First-principles data

Crystal  Symmetry  System  Theory  Volume [Å³ per atom]  lab value
LaPd2In  P63/mmc  pressurized to 2 GPa  r2SCAN  22  LaPd2In (P63/mmc) at ambient pressure: volume = 21.84 Å³/atom (293 K, diffraction)
In4SbBi3  Pmma  Pmma atomic arrangement with 50% mixed pairs  PBE  31  -